{"compound": "fluorine", "space_group": "Cmce", "system": "at 6 GPa", "method": "B3LYP", "calculated band gap [eV]": 6.26}
{"compound": "MgCoCl3I", "space_group": "P1", "method": "PBEsol+DMFT", "largest long-lived d-shell local moment in the paramagnetic state [μ_B]": 2.855, "instantaneous d-shell moment (maximum over sites) [μ_B]": 2.881}
{"compound": "nickel(III) sulfide", "space_group": "R-3", "method": "MACE-MPA-0 (machine-learned potential)", "single-crystal elastic constant C44 [GPa]": 25.59, "Poisson's ratio (Hill)": 0.327, "v_L (polycrystal) [km s⁻¹]": 5.254, "polycrystalline transverse sound velocity [km s⁻¹]": 2.665, "Debye temperature from elastic wave velocities [K]": 355.8}
{"compound": "GdCoPb5", "space_group": "P4/mmm", "system": "+2% biaxial strain in the (001) plane", "method": "HSE", "net spin moment [μB per atom]": 1.28}
{"compound": "V3Al", "space_group": "P6_3/mmc", "method": "r²SCAN", "volume [Å³/atom]": 13.9}
{"compound": "Zr3Cr2C2N3", "space_group": "I4mm", "method": "r²SCAN", "a [Å]": 3.192, "lattice parameter c [Å]": 22.44, "crystallographic density D_x [g cm⁻³]": 6.447, "mean nearest-neighbor separation [Å]": 2.171}
{"compound": "Ba2Cu2Cd2S5", "space_group": "C2/m", "method": "HSE", "bulk modulus K [GPa]": 46}
{"compound": "YZnSn2", "space_group": "P4/nmm", "system": "+2.4% uniaxial strain along [100]", "method": "PET-MAD-S 1.6 (machine-learned potential)", "volume [Å³/atom]": 23.5}
{"compound": "BaSbTe2F", "space_group": "P4/mmm", "method": "GGA-PBEsol", "D(E) averaged from about 0.2 eV below to about 0.2 eV above E_F [states/eV per atom]": 0.029, "G_Hill [GPa]": 23.64, "Hill Young's modulus E_H [GPa]": 61.05, "single-crystal elastic constant C11 [GPa]": 111.9, "single-crystal elastic constant C12 [GPa]": 18.67, "single-crystal elastic constant C13 [GPa]": 16.33}
{"compound": "TiMnS8", "space_group": "P422", "method": "MACE-MPA-0 (machine-learned potential)", "G_Hill [GPa]": 19.96, "Hill Young's modulus E_H [GPa]": 52.56, "single-crystal elastic constant C11 [GPa]": 104.6, "single-crystal elastic constant C12 [GPa]": 68.98, "single-crystal elastic constant C13 [GPa]": 8.85, "single-crystal elastic constant C33 [GPa]": 75.35}
{"compound": "Au7Cu2In2", "space_group": "Immm", "system": "+3% biaxial strain in the (001) plane", "method": "r²SCAN", "D(E) averaged from about 0.4 eV below to about 0.4 eV above E_F [states/eV per atom]": 0.303, "average in-plane stress (σ_xx + σ_yy)/2 (tensile > 0) [GPa]": 2.734}
{"compound": "SrMg2Sb2O8", "space_group": "R-3", "system": "+2.25% biaxial strain in the (0001) plane, other dimensions held", "method": "SCAN+rVV10", "calculated band gap [eV]": 2.39}
{"compound": "C4H12I6O4Ta2", "space_group": "P-1", "system": "on the lattice of C4H12Br6O4Ta2", "method": "HSE06+D3", "calculated band gap [eV]": 2.31}
{"compound": "Hg3GeO4", "space_group": "P1", "system": "+1.5% biaxial strain in the (100) plane", "method": "HSE06+D3(BJ)", "calculated band gap [eV]": 2.78}
{"compound": "Pr2Zr2O5S2", "space_group": "I4/mmm", "method": "GGA-PBEsol", "largest atomic spin magnetic moment [μ_B]": 1.897}
{"compound": "NaMnAsO4", "space_group": "I-4", "system": "spins 120° spiral", "method": "GGA-PBEsol", "net spin moment [μB per atom]": 0.00}
{"compound": "C2H5PO2", "space_group": "P1", "system": "at 4 GPa", "method": "HSE06+BSE", "binding energy E_bind of the lowest momentum-direct exciton [eV]": 2.375, "n at 589 nm including e–h interaction": 1.947}
{"compound": "La2SnO2", "space_group": "I4/mmm", "method": "GGA-PBEsol", "ΔH_f [eV/atom]": -2.57}
{"compound": "Ag7Ga2", "space_group": "P-3m1", "method": "r²SCAN-L", "D(E) averaged from about 0.2 eV below to about 0.2 eV above E_F [states/eV per atom]": 0.285}
{"compound": "Cr7Ir", "space_group": "P4/mmm", "system": "on the lattice of Co7Ir", "method": "r²SCAN", "remark": "doubtful: it relaxed to a cell whose proportions differ from the given one's by over 8%", "D(E) averaged from about 0.2 eV below to about 0.2 eV above E_F [states/eV per atom]": 1.133}
{"compound": "Fe8Co4SnGe3", "space_group": "P-43m", "method": "r²SCAN-L", "D(E) averaged from about 0.4 eV below to about 0.4 eV above E_F [states/eV per atom]": 0.648, "spin polarization around the Fermi energy [%]": -15.60, "largest atomic spin magnetic moment [μ_B]": 2.721}
{"compound": "NbRh", "space_group": "Pmma", "method": "r²SCAN", "volume [Å³/atom]": 15.6, "experimental value": "NbRh (P4/mmm): volume = 15.38 Å³/atom (diffraction)"}
{"compound": "8H-SiC", "space_group": "P63mc", "system": "-0.8% biaxial strain in the (11-20) plane", "method": "TASK", "calculated minimum direct energy gap [eV]": 3.628, "experimental value": "unstrained SiC (3C, F-43m): smallest direct gap = 6.0 eV (298 K)"}
{"compound": "Pd2NiSb4", "space_group": "R-3m", "method": "GGA-PBEsol", "remark": "without LO-TO splitting", "ω_max(Γ) [cm^-1]": 215}
{"compound": "CrWO3", "space_group": "R-3c", "method": "SCAN", "D(E) averaged from about 0.2 eV below to about 0.2 eV above E_F [states/eV per atom]": 0.589, "spin polarization around the Fermi energy [%]": 17.28, "largest atomic spin magnetic moment [μ_B]": 4.074}
{"compound": "Sc3Hf2N4", "space_group": "R-3m", "system": "-0.5% uniaxial strain along [0001]", "method": "r²SCAN", "a [Å]": 3.200, "lattice parameter c [Å]": 39.18, "crystallographic density D_x [g cm⁻³]": 7.854, "mean nearest-neighbor separation [Å]": 2.239, "shortest bond length from Sc to its first coordination sphere [Å]": 2.222, "first-shell Sc bond distance (max.) [Å]": 2.260}
{"compound": "Ag2HfBr5I", "space_group": "I4mm", "method": "HSE", "energy at which optical absorption first reaches 10 per micrometre [eV]": 3.747, "reflectivity R(λ = 589 nm) [%]": 11.83, "n(589 nm)": 2.049, "extinction coefficient at 589 nm": 0.000, "n(193 nm)": 2.135, "extinction coefficient at 193 nm": 0.346}
{"compound": "C14H10N2", "space_group": "P2_1/c", "method": "LDA", "remark": "doubtful: it includes the strain energy of another functional's geometry", "ΔH_f [eV/atom]": -0.05}
{"compound": "In3Al3As4Sb2", "space_group": "Cm", "method": "r²SCAN", "calculated minimum direct energy gap [eV]": 0.365}
{"compound": "Ba3ZnP2O", "space_group": "P4/mmm", "system": "at 3 GPa", "method": "GGA-PBEsol", "remark": "doubtful: the gap is so narrow that the bands may be inverted", "directionally averaged hole effective mass (harmonic mean) [m0]": 0.236}
{"compound": "Ga4NP2Sb", "space_group": "Pm", "method": "PET-MAD-S 1.6 (machine-learned potential)", "remark": "without LO-TO splitting", "ω_max(Γ) [cm^-1]": 511}
{"compound": "Y4CuZnGa2", "space_group": "R-3m", "method": "r²SCAN", "D(E) averaged from about 0.2 eV below to about 0.2 eV above E_F [states/eV per atom]": 0.678}